Calculated properties

| compound | space group | case | method | V/N [Å³ per atom] | expt. |
|---|---|---|---|---|---|
| cubic nickel zinc oxide (Ni<sub>5</sub>ZnO<sub>8</sub>) | F-43m | - | PBE+U | 10.2 | - |
| monoclinic hafnium vanadium molybdenum nitride (HfV<sub>2</sub>MoN<sub>4</sub>) | P2/m | (001)-plane biaxial strain: -1.6% | DFT (PBE) | 9.7 | - |
| orthorhombic Pd<sub>3</sub>Au<sub>3</sub>Sn<sub>2</sub> intermetallic | Pmm2 | pressure: 4 GPa | r2SCAN meta-GGA | 17.0 | - |
| trigonal Ni<sub>2</sub>NCl | P3m1 | - | AM05 | 12.7 | - |
| monoclinic lithium cobalt oxide (LiCo<sub>3</sub>O<sub>6</sub>) | C2/m | (001)-plane biaxial strain: +1% | PET-OMat-S (machine-learned potential) | 10.3 | - |
| Ruddlesden-Popper distrontium titanate | I4/mmm | - | DFT (PBEsol) | 13.4 | volume = 13.58 Å³/atom (diffraction) |
| orthorhombic Si<sub>2</sub>N<sub>2</sub>O (disilicon dinitride oxide) | Cmc2<sub>1</sub> | -1% uniaxial strain parallel to [001] | PET-OMat-S (machine-learned potential) | 12.1 | unstrained Si2N2O (Cmc21): volume = 11.81 Å³/atom (diffraction) |
| monoclinic ordered Sn<sub>0.5</sub>Si<sub>0.5</sub>O<sub>2</sub> | P2<sub>1</sub>/c | +1% uniaxial strain parallel to [100] | TPSS | 10.0 | - |
| FeAl | Pm-3m | +1.6% biaxial strain in the (001) plane | revPBE | 12.3 | unstrained FeAl (Pm-3m): volume = 12.32 Å³/atom (diffraction) |
| trigonal ordered MoSe<sub>1.5</sub>Te<sub>0.5</sub> | P3m1 | - | PET-OMat-S+D3(BJ) (machine-learned potential) | 20.8 | - |
| fluorite-type cobalt disilicide | Fm-3m | (001)-plane biaxial strain: -3% | SevenNet-0 (machine-learned potential) | 12.8 | unstrained CoSi2 (Fm-3m): volume = 12.87 Å³/atom (diffraction) |
| TbNi9Si4 | I4/mcm | - | DFT (PBE) | 12.3 | - |